Computed values

Hf2WRuN4 (Pmmm) | SCAN | average volume per atom 10.7 Å³ per atom
tetragonal SrPt$_2$As$_2$ (#129), -1.5% uniaxial strain along [100] | PET-MAD-S 1.6 (machine-learned potential) | average volume per atom 19.9 Å³ per atom
LuNbO4 (P-4m2) | revPBE | calculated minimum vertical band gap 1.967 eV
alpha-ZrNCl | PBE0@PBE | calculated minimum vertical band gap 3.789 eV; vs experiment: ZrNCl (R-3m): smallest direct gap 3.4 eV (at an unstated temperature, by optical absorption)
monoclinic LiPd$_2$FeO$_4$ (#12) | DFT (PBEsol) | E$_f$ -1.12 eV per atom
monoclinic SiGe (#8) | DFT (PBE) | average volume per atom 22.1 Å³ per atom
trigonal NbWSSe$_3$ (#156) | GFN1-xTB (tight binding) | average volume per atom 17.8 Å³ per atom
InBN2 (P3m1) | rev-vdW-DF2 | average volume per atom 10.5 Å³ per atom
beta-MoSi$_2$ (#180) | DFT (PBE) | average volume per atom 13.5 Å³ per atom; vs experiment: MoSi2 (I4/mmm): volume 13.42 Å³/atom (diffraction)
CuGaCr4S8 (F-43m) | DFT (LDA) | calculated bandgap 0.00 eV
InAlN2 (R3m), at 1 GPa | DFT (PBE) | calculated minimum vertical band gap 0.878 eV; vs experiment: Al0.5In0.5N (alloy, wurtzite, P63mc): optical gap 2.56 eV (film, sputtered on sapphire, degenerate n-type 10^20-10^21 cm-3, Burstein-Moss shifted)
BaHfGe2Cl (Cc), +2.4% uniaxial strain along [100], other dimensions held | DFT (r2SCAN) | N(E) within ~0.2 eV of E$_F$ 0.318 states/eV per atom | energy difference ΔE with respect to the unstrained lattice 2.721 meV/atom | uniaxial stress (tension positive) 1.517 GPa
4H-ZnS (#186), -0.8% biaxial strain in the (10-10) plane | HSE06@PBE | calculated minimum vertical band gap 3.494 eV; vs experiment: unstrained ZnS (4H, P63mc): band gap 3.85 eV
HfSTe (F-43m) | hybrid DFT (HSE06) | calculated bandgap 0.31 eV
orthorhombic MoMn (#65), +1% uniaxial strain along [100] | DFT (PBEsol) | N(E) within ~0.2 eV of E$_F$ 0.987 states/eV per atom | average v$_F$ 4.282 10⁵ m/s | spin polarization ratio near the Fermi energy 38.09 % | maximum site-projected spin moment 1.554 μB | energy difference ΔE with respect to the unstrained lattice 0.702 meV/atom | uniaxial stress (tension positive) 1.651 GPa
tetragonal CrTiN$_2$ (#123), -2% uniaxial strain along [001] | DFT (PBE) | cell parameter a 2.986 angstrom | c-axis length 4.099 angstrom | D$_{calc}$ 5.810 g/cm^3 | average nearest-neighbor distance 2.049 angstrom | shortest center-to-vertex distance in the Cr coordination polyhedron 2.049 angstrom | maximum first-shell bond length around chromium 2.112 angstrom
Mg2GeSiO6 (R3) | DFT (PBE) | calculated bandgap 4.42 eV
CoPt3Si8 (Pmmm) | MACE-MPA-0 (machine-learned potential) | average volume per atom 15.5 Å³ per atom
SnSi5C2Ge4 (Cm), +0.8% uniaxial strain along [100] | SCAN | N(E) within ~0.4 eV of E$_F$ 0.046 states/eV per atom | energy difference ΔE with respect to the unstrained lattice 0.505 meV/atom | uniaxial stress (tension positive) 1.201 GPa
cubic FeSi (#225) | RPBE (remark: not the ground state) | net spin moment 0.73 μ_B/atom; vs experiment: FeSi (phase not stated): saturation moment per atom 0.1 μB (5 K, disordered alloy, per Fe atom, magnetisation measurements)
rhombohedral TiSSe (#160) | PBE+D3(BJ) | D$_{calc}$ 4.524 g/cm^3 | average nearest-neighbor distance 2.466 angstrom | cell parameter a 3.375 angstrom | c-axis length 17.74 angstrom | mean distance between the titanium site and the 6 closest atoms 2.495 angstrom
orthorhombic In$_8$N$_7$As (#42) | GFN1-xTB (tight binding) | θ$_D$^el 260.4 K
beta-GaN, on the lattice of AlN | WC | calculated bandgap 2.22 eV; vs experiment: unstrained GaN (zinc blende, F-43m): band gap 3.28 eV (direct)
orthorhombic Y$_2$Ni$_8$GaAl (#65) | DFT (PBEsol) | cell parameter a 4.931 angstrom | lattice constant b 8.353 angstrom | c-axis length 7.931 angstrom | D$_{calc}$ 7.565 g/cm^3 | average nearest-neighbor distance 2.481 angstrom | shortest center-to-vertex distance in the Al coordination polyhedron 2.425 angstrom